DFT results

wurtzite InSb [P63mc], +2.4% uniaxial strain along [0001] / DFT (r2SCAN) / a: 4.605 Å / length of lattice vector c: 7.793 Å / crystallographic density D_x: 5.489 g/cm3 / ⟨d_NN⟩: 2.845 Å / shortest bond length from In to its first coordination sphere: 2.845 Å / maximum distance from In to its first-shell neighbors: 2.883 Å; vs lab value: InSb (P63mc): a = 4.571, c = 7.522 Å (nanostructure, X-ray diffraction); unstrained InSb (F-43m): density 5.78 g/cm³ (300 K)
In2PdNi5 [I4/mmm] / hybrid DFT (HSE06) (remark: doubtful) / c44: 40.04 GPa / Poisson's ratio ν_H in the Hill approximation: 0.376 / polycrystalline longitudinal sound velocity: 4.456 km/s / aggregate shear-wave velocity V_S: 1.984 km/s / Debye temperature from elastic wave velocities: 279.1 K
Sn3S2Se4 [P3m1] / SCAN / theoretical band gap: 0.90 eV
anatase (titanium(IV) oxide), [001]–[110] shear strain: +2.25% / DFT (r2SCAN) / theoretical band gap: 2.53 eV; vs lab value: unstrained TiO2 (anatase, I41/amd): band gap 3.2 eV
TiScNa2O4 [P2/m] / DFT (r2SCAN) / crystallographic density D_x: 3.762 g/cm3 / ⟨d_NN⟩: 2.164 Å / a: 5.376 Å / unit cell dimension b: 3.089 Å / length of lattice vector c: 5.680 Å / β (conventional cell): 108.4 deg
Nb10Ta [C2/m], pressurized to 5 GPa / DFT-PBEsol / volume: 17.0 Å3/atom
WTaS4 [P-6m2] / rev-vdW-DF2 / heat of formation: -1.07 eV atom⁻¹
Ag3Cs3As2 [R-3m] / DFT-PBEsol / volume: 31.7 Å3/atom
Ru3VNbGe2 [R3m] / mBEEF (remark: doubtful: it includes the strain energy of another functional's geometry) / heat of formation: -0.53 eV atom⁻¹
Ag2F3 [P4/mmm] / DFT-PBEsol / average DOS within approximately ±0.2 eV of the Fermi level: 0.409 states/eV per atom / energy per atom referenced to the R-3c structure: 52.57 meV per atom
Pt3Fe [R-3m], in the unit cell of MoPt3 / optB88-vdW / net magnetic moment μ: 0.91 Bohr magnetons per atom; vs lab value: unstrained Fe0.25Pt0.75 (alloy, Fm-3m): saturation moment per atom 0.94 μB (4.2 K, magnetization)
VPd7 [Fm-3m] / DFT (LDA) / theoretical band gap: 0.00 eV
Sr3Ir [P6322] / DFT (r2SCAN) / theoretical band gap: 0.00 eV
Ge2S3Se [Pm] / r2SCAN+D3(BJ) (remark: doubtful) / electron effective mass: 0.44 m_0
orthorhombic SiS2 [Ibam], +2% uniaxial strain along [001], other dimensions held / r2SCAN+D3(BJ) / E_strained − E_unstrained: 4.033 meV per atom / longitudinal stress in uniaxial tension (+) or compression (−): 2.769 GPa
CuSc3 [Pm-3m] / LAK / theoretical band gap: 0.00 eV
VTiGe2Si2 [F222] / DFT-PBEsol / average DOS within approximately ±0.2 eV of the Fermi level: 0.360 states/eV per atom / G_VRH: 116.5 GPa / Hill-averaged Young's modulus: 278.4 GPa / Poisson's ratio ν_H in the Hill approximation: 0.195 / polycrystalline longitudinal sound velocity: 7.185 km/s / aggregate shear-wave velocity V_S: 4.422 km/s
Pt3Hf2Ca [P4/mmm] / PET-OMat-S (machine-learned potential) / c44: 30.13 GPa / Poisson's ratio ν_H in the Hill approximation: 0.359 / polycrystalline longitudinal sound velocity: 3.516 km/s / aggregate shear-wave velocity V_S: 1.649 km/s / Debye temperature from elastic wave velocities: 203.7 K
HfSrSb2O8 [P-3m1] / AM05 (remark: doubtful) / hole effective mass (harmonic mean over directions): 3.479 m_0
BaAg2As2 [I4/mmm], +1.6% uniaxial strain along [001] / DFT-PBEsol / average DOS within approximately ±0.2 eV of the Fermi level: 0.406 states/eV per atom / E_strained − E_unstrained: 0.780 meV per atom / longitudinal stress in uniaxial tension (+) or compression (−): 0.747 GPa
IrMo3 [P3m1] / optB88-vdW / average DOS within approximately ±0.4 eV of the Fermi level: 1.028 states/eV per atom
tungsten digermanide [Pnma] / PET-MAD-S 1.6 (machine-learned potential) / volume: 15.7 Å3/atom
Cu2Ir3 [R-3m] / TM (remark: doubtful: it includes the strain energy of another functional's geometry) / heat of formation: 0.09 eV atom⁻¹
ZrSi5CGe5 [P3m1] / DFT (r2SCAN) / heat of formation: 0.30 eV atom⁻¹